Calculated properties

* KHf2Ni2BiSb2 (P3m1): DFT (r2SCAN) bulk modulus 58 GPa
* aurostibite (gold diantimonide): DFT (r2SCAN) bulk modulus 81 GPa
* BaZnPbSb (I4/mmm): r2SCAN+rVV10 bulk modulus 39 GPa
* TiNbVB6 (P-6m2): DFT (r2SCAN) bulk modulus 264 GPa
* CoSc6AlO12 (#148): DFT (r2SCAN) bulk modulus 195 GPa
* NiV2N3 (#193): DFT (r2SCAN) bulk modulus 283 GPa
* TaMn (#221): DFT (r2SCAN) bulk modulus 254 GPa
* IrGaSi6 (#166): DFT (r2SCAN) bulk modulus 107 GPa
* MoO2F2 (molybdenum dioxydifluoride) (#63): DFT (r2SCAN) bulk modulus 29 GPa
* LiCuBe6Al (P3m1): DFT (r2SCAN) bulk modulus 110 GPa
* SmLu3O6 (Ia-3): DFT (r2SCAN) bulk modulus 159 GPa
* SnWO4 (Pnna): DFT (r2SCAN) bulk modulus 82 GPa; vs lab value: bulk modulus 73.6 GPa (synchrotron powder XRD in a diamond-anvil cell)
* GdFe3Al2 (#191): DFT (r2SCAN) bulk modulus 106 GPa
* Cs4Hf3O7(O2) (P-1): DFT (r2SCAN) bulk modulus 44 GPa
* Gd3W2P3N12 (#230): DFT (r2SCAN) bulk modulus 232 GPa
* Zn10Ni3O16 (#31): r2SCAN+U bulk modulus 157 GPa
* HgB2Se2 (P-3m1): r2SCAN+rVV10 bulk modulus 46 GPa
* BeHfSiO5 (#1): DFT (r2SCAN) bulk modulus 81 GPa
* RbTlCdSe3 (Cc): r2SCAN+rVV10 bulk modulus 27 GPa
* TiCu3 (P4/nmm): DFT (r2SCAN) bulk modulus 150 GPa
* Ta3MnFe4Sb4 (#215): DFT (r2SCAN) bulk modulus 153 GPa
* FeTaTe3 (P21/m): r2SCAN+rVV10 bulk modulus 29 GPa
* SrTi2O5 (#63): DFT (r2SCAN) bulk modulus 148 GPa
* Cu3SnO4 (#12): r2SCAN+U bulk modulus 106 GPa
* CoNi2Be3 (P-3m1): r2SCAN+rVV10 bulk modulus 209 GPa
* LiBe2AlGe4S8Cl8 (#9): DFT (r2SCAN) bulk modulus 10 GPa
* TlCu3In6GeTeSe12 (R3): r2SCAN+rVV10 bulk modulus 34 GPa
* Fe3Co2NiSi2 (#132): DFT (r2SCAN) bulk modulus 217 GPa
* Al2WSi2O3N4 (#156): DFT (r2SCAN) bulk modulus 106 GPa
* GeSi4Se4S2 (#119): DFT (r2SCAN) bulk modulus 37 GPa
* Ti7Pd9Sb9 (#5): DFT-PBEsol bulk modulus 121 GPa
* PtTe4 (#12): r2SCAN+rVV10 bulk modulus 69 GPa